Simulation summary

Li₂ReF₆ (No. 136); DFT (r2SCAN); electron density-of-states effective mass 26 m_e; electron effective density of states (Nc) at 300 K 3.2e+21 cm⁻³; energy offset of the next same-spin conduction band 0.00 eV; effective mass (holes) 10 m_e; hole DOS effective mass 9.3 m_e; effective density of states for holes at T = 300 K 7.1e+20 cm⁻³
Y₂Co₃Ru (No. 194); DFT (r2SCAN); Bader partial charge averaged over Y sites 1.49 e; Bader partial charge averaged over Co sites -0.58 e; Bader partial charge averaged over Ru sites -1.25 e
ScHfFe₂ (No. 225); DFT (r2SCAN); imaginary part of the interband dielectric function at 3 eV 16; imaginary part of the interband dielectric function at 5 eV 12
Ca6AgAl (I4/mmm); DFT (r2SCAN); unscreened Drude plasma frequency ħω_p 3.57 eV; minimum unscreened plasma energy over polarizations 3.49 eV; ħω of the lowest plasmon 9.70 eV; −ε_1/ε_2 at 633 nm 1.9; total solar absorptance of an opaque surface 29 %; visible light transmittance of a 10 nm film 62 %
NaCaPaO₄ (No. 74); DFT (r2SCAN); b-axis electron effective mass 3.6 m_e; electron effective mass m_e* along the c direction 38 m_e; electron effective mass m_e* along the a direction 43 m_e
YScZn₄ (No. 71); DFT (r2SCAN); mean Bader basin volume V_Bader of Y 15.9 Å3; mean Bader basin volume V_Bader of Sc 12.4 Å3; mean Bader basin volume V_Bader of Zn 20.8 Å3
CsRbSr₂Bi₂ (No. 99); r²SCAN+rVV10; volume per atom 48.1 Å^3/atom
Cu₂AuIn (No. 59); DFT (r2SCAN); reflectance at 450 nm 53 %; reflectance at 550 nm 55 %; reflectance at 633 nm 76 %; reflectance at 650 nm 79 %
Sr₃GaTi₂O₉ (No. 164); DFT (r2SCAN); Bader partial charge averaged over Sr sites 1.63 e; Bader partial charge averaged over Ga sites 2.03 e; Bader partial charge averaged over Ti sites 2.33 e; Bader partial charge averaged over O sites -1.29 e
PdPt₂As (No. 63); DFT (r2SCAN); N(E_F) including spin-orbit coupling 0.34 per eV per atom
Lu₂Au₂Sn (No. 136); DFT (r2SCAN); Drude plasma frequency 3.19 eV; rms electron group velocity at E_F 5.65 ×10⁵ m/s; product of electrical resistivity ρ and carrier mean free path λ 30.3 ×10⁻¹⁶ Ω m²; minimum plasma frequency 2.82 eV; ω_p,max 3.83 eV; ρ_0λ along the best axis 19.9 ×10⁻¹⁶ Ω m²
C₁₆H₄₈Si₈ (No. 2); r²SCAN+rVV10; effective electron mass at 2° to the c direction 4.8 m_e; m_e* (15° from a*) 36 m_e
CaGa₂P₂ (No. 166); DFT (r2SCAN); effective mass of electrons 0.36 m_e
CsCu₂BrCl₂ (No. 11); r²SCAN+rVV10; nearest-neighbour bond length d(Cu–Cl) 2.30 angstrom; nearest-neighbour bond length d(Cu–Br) 2.46 angstrom; nearest-neighbour bond length d(Cs–Cl) 3.46 angstrom
La₃Mg₃PdIn₂ (No. 189); DFT (r2SCAN); reflectance at 450 nm 54 %; reflectance at 550 nm 58 %; reflectance at 633 nm 59 %; reflectance at 650 nm 57 %
Ti4GaC2Bi (P-6m2); DFT (r2SCAN); Re ε_r at 633 nm wavelength -1.4; ε_2 at 633 nm 19
NdAuO₃ (No. 57); DFT (r2SCAN); effective mass of electrons 2.60 m_e
Sc6GeAs2S3 (C2/m); DFT (r2SCAN); As quadrupolar coupling magnitude 4.24 MHz; highest nuclear quadrupole resonance frequency of arsenic 2.12 MHz
Cd₃NpO₆ (No. 148); r²SCAN+U; mean Bader basin volume V_Bader of Cd 15.2 Å3; mean Bader basin volume V_Bader of Np 13.9 Å3; mean Bader basin volume V_Bader of O 14.1 Å3
MgPd₃ (No. 139); DFT (r2SCAN); D(E_F) 0.49 per eV per atom
PaH3F9 (Cc); r²SCAN+rVV10; F 2p PDOS per atom integrated over occupied states 5.4; centre of gravity of the occupied F 2p states with respect to the top of the valence band -1.71 eV
Nb₂RuGa₃ (No. 194); DFT (r2SCAN); wavelength of the reflectance dip 460 nm; minimum reflectance of the dip 49 %
RbPaSnS₄ (No. 74); r²SCAN+rVV10; energy separation ΔE to the next valence band 0.81 eV
Sr10Mg4FeMo5O30 (P-1); r²SCAN+U; volume per atom 12.3 Å^3/atom
chlorotrifluoromethane (CClF₃) (No. 36); r²SCAN+rVV10; mean Bader basin volume V_Bader of C 2.7 Å3; mean Bader basin volume V_Bader of Cl 28.8 Å3; mean Bader basin volume V_Bader of F 14.8 Å3
Ba₂CuAu₄Ga₃ (No. 115); DFT (r2SCAN); N(E_F) including spin-orbit coupling 0.50 per eV per atom
Ni₃Te₂ (No. 12); r²SCAN+rVV10; mean Bader basin volume V_Bader of Ni 11.7 Å3; mean Bader basin volume V_Bader of Te 27.5 Å3
Cs4Th2(P2S6)3 (P-1); hybrid DFT (HSE06); calculated minimum direct band gap 3.55 eV; calculated fundamental gap including spin–orbit effects 3.52 eV; calculated direct gap E_g,dir with spin-orbit coupling included 3.56 eV
BaSr8In2 (C2/m); DFT (r2SCAN); volume magnetization μ_0M 0.013 T; spin polarisation at the Fermi level 16 %
C6H8AuN3 (C2/m); r²SCAN+rVV10; volume per atom 10.0 Å^3/atom [measured: volume 10.48 Å³/atom (100 K, diffraction)]
terbium tantalate (TbTaO₄) (No. 15); r²SCAN shifted to the HSE06 gap; static refractive index n(0) 2.04; ε_∞ 4.16; optical constant n at 589 nm 2.07; long-wavelength Δn 0.088; 589 nm birefringence 0.096; Abbe number 44
Hf₃Pd₂CuAl₃ (No. 189); DFT (r2SCAN); mean Bader basin volume V_Bader of Hf 14.4 Å3; mean Bader basin volume V_Bader of Pd 25.5 Å3; mean Bader basin volume V_Bader of Cu 23.7 Å3; mean Bader basin volume V_Bader of Al 11.4 Å3